Calculated properties

- SnRh$_{2}$La$_{2}$(001) surface (P4/mbm): DFT (r2SCAN) surface energy 0.8 J/m2
- SnRuMn (C2/m): DFT (r2SCAN) volume 16 Å³/atom
- SnHgAg$_{2}$Se$_{2}$S$_{2}$ (C2): r2SCAN+rVV10 volume 26 Å³/atom
- TcAl$_{2}$Cl$_{6}$ (Fm$\bar{3}$m): DFT (r2SCAN) reflectance at 58.4 nm by TDDFT 7.3 %, reflectance at 30.4 nm by TDDFT 0.19 %, depth of absorption at 58.4 nm by TDDFT 11.4 nm, depth of absorption at 30.4 nm by TDDFT 82.9 nm
- Ta$_{3}$NaO$_{8}$ (P2$_{1}$/c): DFT (r2SCAN) bulk modulus 127 GPa
- In$_{2}$Te$_{3}$ (Cc): r2SCAN+rVV10 volume 36 Å³/atom [measured: In2Te3 (F-43m): volume 35.18 Å³/atom (diffraction)]
- zinc-blende BeSe (F-43m): AMSET without the carriers' screening of phonons (r2SCAN's bands fitted to HSE06's, with spin-orbit coupling) mobility of holes at 600 K by AMSET 44 cm²/(V s), peak power factor with holes at 600 K by AMSET 15.3 μW/(cm K²), Seebeck coefficient with 10¹⁹ holes per cm³ at 600 K by AMSET 376 μV/K, peak figure of merit with holes at 600 K for an assumed lattice 0.56, mobility of holes at 600 K by AMSET along the second-best axis 44 cm²/(V s), rate at which polar phonons scatter holes in the pure crystal at 600 K 58.6 per ps
- YAuGe (P63mc): DFT (r2SCAN) calculated band gap 0.0 eV [measured: band gap 0 eV (a metal, no gap)]
- Ni$_{5}$B$_{3}$ (I4/mcm): DFT (r2SCAN) shear modulus 98 GPa, Young's modulus 262 GPa
- zircon-type GdAsO$_{4}$: hybrid DFT (HSE06) (remark: the magnetic order is undecided) magnetic moment 0.0 μB/atom
- Gd$_{2}$SeI$_{2}$ (R$\bar{3}$m): r2SCAN+rVV10 magnetic moment 0.0 μB/atom
- CaI2 (P-3m1): AMSET without the carriers' screening of phonons (r2SCAN's bands fitted to HSE06's, with spin-orbit coupling) share of polar phonons in the pure crystal's scattering of holes at 600 K 96 %, ratio of the best axis's peak power factor with holes at 600 K by AMSET to the worst axis's at that doping 1.9, peak power factor with holes at 600 K by AMSET along the best axis 4.2 μW/(cm K²), conductivity with 10¹⁹ holes per cm³ at 600 K by AMSET 8 S/cm, mobility with 10¹⁹ holes per cm³ at 600 K by AMSET 5 cm²/(V s)
- hexagonal Nd₃AgSiS₇ (#173): an optimally tuned hybrid (remark: 4f levels left out) calculated band gap 3.0 eV
- BiHg$_{2}$La (Fm$\bar{3}$m), gap: HSE06, wavelength: 248, period: 100, width: 30, height: 150: PBEsol, with independent particles film's refractive index n at 248 nm 1.02, film's extinction coefficient k at 248 nm 2.44
- Pb4La2O7 (P-1): hybrid DFT (HSE06) calculated least direct gap 3.49 eV, calculated band gap with spin-orbit coupling 3.33 eV, density 7.38 g/cm³, energy above competing phases -31 meV/atom
- ZrBiO$_{4}$ (P$\bar{1}$): HSE06, with r2SCAN's spin-orbit correction calculated band gap in the photodiode 2.51 eV
- PbKBP$_{2}$O$_{8}$ (Cc): hybrid DFT (HSE06) calculated band gap 6.1 eV
- Ni$_{3}$Gd (R$\bar{3}$m): DFT (r2SCAN) shear modulus 58 GPa, Young's modulus 154 GPa
- Hf$_{2}$Si(110) surface (I4/mcm): r2SCAN+rVV10 surface energy 2.9 J/m2
- Na4Cu3FeO8 (R-3m): hybrid DFT (HSE06) free path beyond which half of the heat is carried at 300 K by the Boltzmann equation in HSE06 32.2 nm, share of the heat-carrying phonons' scattering that is by four-phonon collisions at 300 K by the Boltzmann equation in HSE06 5.1 %, rise in the lattice thermal conductivity in HSE06 at 300 K with one isotope of each element 0.72 %
- rhabdophane-type NdPO$_{4}$: DFT (r2SCAN) least Grüneisen parameter of a zone-centre line above 50 cm⁻¹ -2.40, highest zone-centre line's Grüneisen parameter 0.65, highest zone-centre line's slope with pressure 6.87 cm⁻¹ per GPa, highest vibration at Γ, without the longitudinal shift 1110 cm⁻¹, slope with pressure of the highest Raman-active line 6.87 cm⁻¹ per GPa, bulk modulus under hydrostatic pressure 105 GPa
- Cu4CdZnSn2S8 (P-42m), (112) surface: DFT (r2SCAN) (remark: may be polar) surface energy 0.5 J/m2
- NdPdI (P-3m1): r2SCAN+rVV10 (remark: 4f moments left out) magnetic moment 0.0 μB/atom
- Ni$_{2}$Fe$_{5}$(105) surface (I4/mmm): DFT (r2SCAN) surface energy 2.4 J/m2